| Compound | Symmetry | System | Method | Remark | Result | lab value |
|---|---|---|---|---|---|---|
| TaFeB | P-62m | - | vdW-DF2 | - | D(E) averaged from about 0.2 eV below to about 0.2 eV above E_F 0.620 states/eV per atom | - |
| Pt3Cu2Al3 | P4mm | Au_{Cu} defect (next to 8 Al and 4 Pt), substitution level 1/8 | r2SCAN+rVV10 | - | D(E) averaged from about 0.4 eV below to about 0.4 eV above E_F 0.343 states/eV per atom | - |
| Na8Mo2N4SO3 | P1 | - | PET-MAD-S 1.6 (machine-learned potential) | - | average volume per atom 16.2 Å^3/atom | - |
| Mg3Al13 | Amm2 | neutral Al-on-Mg antisite (next to 11 Al and 1 Mg), 32-atom cell, Mg-rich | r2SCAN meta-GGA | - | E_f -0.04 eV | - |
| SrTiP2O8 | C2/c | Cl substituting for O (site 4 of 4), 6.25% Cl | r2SCAN+rVV10 | - | total spin magnetic moment of the cell 1 μ_B; maximum atom-resolved spin moment 0.616 μ_B | - |
| Mg3Y3PdGa2 | P31m | La_{Y} defect, substitution level 1/9 | DFT (PBEsol) | - | D(E) averaged from about 0.4 eV below to about 0.4 eV above E_F 0.737 states/eV per atom | - |
| Cu7GaAl4 | P-1 | Cu_{Al}^× defect (next to 4 Al and 8 Cu), 24-site supercell | r2SCAN meta-GGA | - | D(E) averaged from about 0.4 eV below to about 0.4 eV above E_F 0.223 states/eV per atom | - |
| NbPt2SeS2Te3 | Cm | - | HSE06 hybrid DFT | doubtful: it includes the strain energy of another functional's geometry | mixing energy relative to NbPt2Se3Te3 and NbPt2S3Te3 in the Cm structure -10.05 meV per atom | - |
| InSn5 | Cmmm | (010) slab, slab thickness = 14.4 Å | r2SCAN meta-GGA | doubtful | WF 4.21 eV | - |
| α-AgGaO2 | R-3m | Se substituting for Ag, 1 in 7 | HSE06 hybrid DFT | - | calculated largest E_g near the Fermi energy 1.243 eV; calculated E_LUMO − E_HOMO 0.000 eV; total spin magnetic moment of the cell 0.999 μ_B; maximum atom-resolved spin moment 0.295 μ_B | undoped AgGaO2 (α, delafossite, R-3m): band gap = 2.38 eV |
| LaTi2FeO6 | R3 | V_{Fe}^× defect, 40-site supercell | PBEsol+DMFT | - | max. long-lived d moment (PM state) 3.880 μ_B; max. d-shell μ_inst 3.899 μ_B | - |
| GdRuSi | P4/nmm | (100) slab, slab thickness = 4.2 Å | v2-sregTM | - | magnetization M 2.42 Bohr magnetons per atom | - |
| Cd4ZnSe2Te3 | Imm2 | (010) surface, 6.6 Å film | DFT (PBEsol) | - | electron affinity (EA) 3.97 eV | - |
| NaCu3Hg2Ge2S8 | C2 | - | HSE06 hybrid DFT | - | formation energy -0.46 eV per atom | - |
| Sn3GeSi6 | Cm | neutral Sn vacancy (site 1 of 3), 30-atom cell | DFT (PBEsol) | - | maximum atom-resolved spin moment 0.001 μ_B | - |
| TaNb6MoC4 | P3m1 | N_{i}^× defect, pure-element reservoirs, 48-atom supercell | SG4 | doubtful: it includes the strain energy of another functional's geometry | E_f -2.63 eV | - |
| Pd4Au3Sn2 | C2/m | (010) slab, slab thickness = 8.3 Å | r2SCAN meta-GGA | - | E_surf 1.12 J/m^2 | - |
| SrPdAuAs2 | P4/nmm | - | r2SCAN+rVV10 | - | formation energy -0.73 eV per atom | - |
| ScAg2Zn | P4mm | (110) slab, slab thickness = 7.0 Å | r2SCAN+D3(BJ) | - | D(E) averaged from about 0.2 eV below to about 0.2 eV above E_F 0.616 states/eV per atom | - |
| ordered In0.5Al0.5P0.5Sb0.5 | Cc | Te_{Sb} defect, substitution level 1/8 | HSE06 hybrid DFT | - | calculated largest E_g near the Fermi energy 1.522 eV; calculated E_LUMO − E_HOMO 0.000 eV | - |
| kesterite Cu2ZnSnSe4 | - | Cr_{Sn} defect, 20% Cr doping | HSE12 | - | calculated largest E_g near the Fermi energy 0.684 eV; calculated E_LUMO − E_HOMO 0.684 eV; total spin magnetic moment of the cell 2 μ_B; maximum atom-resolved spin moment 3.166 μ_B | undoped Cu2ZnSnSe4 (tetragonal (kesterite or stannite), I-4): band gap = 0.95 eV (300 K, spectroscopic ellipsometry) |
| CaRh2GaGe | P4/nmm | (100) surface, 4.1 Å film | r2SCAN meta-GGA | - | WF 3.52 eV | - |
| MgFe3O4 | Pm-3m | - | mBEEF | - | average volume per atom 9.7 Å^3/atom | - |
| KAuO2 | Cmcm | (100) slab, slab thickness = 4.3 Å | r2SCAN meta-GGA | - | electron affinity (EA) 1.67 eV | - |